DFT (PBEsol) run on zinc-blende gallium(III) antimonide, biaxial ε∥ = +2%, (001) plane (remark: without LO-TO splitting) finished: highest zone-center phonon frequency = 215 cm-1; vs lab value: unstrained GaSb (zinc blende, F-43m): highest zone-centre phonon = 225.6 cm⁻¹ (Raman scattering)
DFT (PBEsol) run on tetracobalt nitride (Co4N) (space group Pm-3m, #221) finished: density of states within about 0.2 eV of the Fermi level = 1.340 states/eV per atom, spin polarisation near the Fermi level = -78.38 %, shear modulus (Hill average) = 111.5 GPa, Young's modulus (Hill average) = 291.6 GPa, elastic constant C11 = 462.0 GPa, elastic constant C12 = 148.4 GPa
DFT (PBEsol) run on Pd4GeSi (space group C2/m, #12), biaxial ε∥ = -3.6%, (001) plane finished: density of states within about 0.2 eV of the Fermi level = 0.384 states/eV per atom, energy relative to the unstrained cell = 25.53 meV/atom, mean in-plane stress, positive in tension = -6.638 GPa
PBE+D3(BJ) run on Bi8Se3Te (space group P3m1) finished: formation energy = -0.15 eV/atom
DFT (r2SCAN) run on Ti3Mo3C2N4 (space group P-3m1) finished: density = 6.967 g/cm³, mean distance to the nearest neighbour = 2.161 Å, lattice constant a = 2.937 Å, lattice constant c = 16.32 Å, mean distance from the Ti site to its 6 nearest neighbours = 2.155 Å
DFT (PBE) run on BaSrHfSnO6 (space group P4/nmm, #129) (remark: doubtful: it includes the strain energy of another functional's geometry) finished: energy relative to the F-43m order = 15.59 meV/atom
DFT (r2SCAN) run on Zr2S3Te (space group P3m1, #156), biaxial ε∥ = +1.5%, (0001) plane finished: density of states within about 0.2 eV of the Fermi level = 0.369 states/eV per atom
DFT (PBE) run on hafnium titanate (HfTiO4) (space group P-421m, #113) finished: hole mass (harmonic mean over directions) = 2.492 m_e
MACE-MPA-0+D3(BJ) (machine-learned potential) run on TiSnS2Se2 (space group P3m1, #156), biaxial ε∥ = -2%, (0001) plane finished: volume = 21.5 Å³/atom
HSE06@PBE run on Bi3SbTe6, ultrathin sheet, ε = +2% along the shortest lattice translation, zero transverse strain finished: ionization energy = 5.58 eV
DFT (PBE) run on alpha-cristobalite SiO2 (space group P41212) finished: volume = 15.4 Å³/atom; vs lab value: volume = 14.27 Å³/atom (296 K, diffraction)
DFT (PBEsol) run on ZnS (space group P63mc) finished: volume = 19.2 Å³/atom; vs lab value: ZnS (16-layer polytype, P63mc): volume = 19.78 Å³/atom (diffraction)
DFT (PBE) run on Zr2W3Ti3Si8 (space group Pmm2), +0.5% uniaxial strain along [001] finished: longest distance from Si to its first shell of neighbours = 3.131 Å
SevenNet-l3i5 (machine-learned potential) run on PdPt3Ge2Si2 (space group Pm) finished: lowest optical phonon at the zone centre (negative if imaginary) = 23.02 cm⁻¹
DFT (LDA) run on rutile niobium(IV) oxide finished: density of states within about 0.2 eV of the Fermi level = 0.491 states/eV per atom
DFT (PBE) run on TiMoN2 (space group P-6m2, #187), P = 6 GPa finished: lowest optical phonon at the zone centre (negative if imaginary) = 241.7 cm⁻¹
PET-MAD-S 1.6 (machine-learned potential) run on CsPbF2I (space group Pmmm) (remark: without LO-TO splitting) finished: highest zone-center phonon frequency = 277 cm-1
DFT (PBEsol) run on Sc2AsPO8 (space group I-4m2, #119), +1.5% (001) biaxial strain, out-of-plane dimension fixed (remark: doubtful) finished: mean electron effective mass = 0.90 m_e
MACE-MPA-0 (machine-learned potential) run on Fe2PtNi9 (space group P4/mmm, #123) finished: volume = 11.5 Å³/atom
SevenNet-0 (machine-learned potential) run on fluorite-type strontium dichloride finished: shear modulus (Hill average) = 15.32 GPa, Young's modulus (Hill average) = 40.41 GPa, elastic constant C11 = 70.80 GPa, elastic constant C12 = 20.41 GPa, elastic constant C44 = 10.85 GPa, Poisson's ratio (Hill average) = 0.319; vs lab value: shear modulus = 16.1 GPa (fluorite), C11 = 68 GPa (fluorite, single crystal, 300 K, ultrasonic), C12 = 16.4 GPa, C44 = 9.45 GPa (fluorite, single crystal, 300 K, ultrasonic), Poisson's ratio = 0.292
PET-MAD-S 1.6 (machine-learned potential) run on LiInIr4O8 (space group F-43m, #216), biaxial ε∥ = -1%, (001) plane finished: energy relative to the unstrained cell = 1.373 meV/atom, mean in-plane stress, positive in tension = -1.804 GPa
CHGNet 0.3.0 (machine-learned potential) run on Zn4Se3S (space group Pm-3m) finished: volume = 18.5 Å³/atom
DFT (PBEsol) run on Ga2O3 (space group C2/m), on the lattice of Al2O3 finished: calculated smallest direct gap = 3.104 eV; vs lab value: unstrained Ga2O3 (β, C2/m): smallest direct gap = 4.9 eV (ARPES)
DFT (LDA) run on silicon(IV) sulfide (SiS2) (space group Pa-3, #205) (remark: doubtful: it includes the strain energy of another functional's geometry) finished: formation energy = -0.40 eV/atom; vs lab value: SiS2 (Ibam): formation enthalpy = -250.6 kJ/mol (298 K)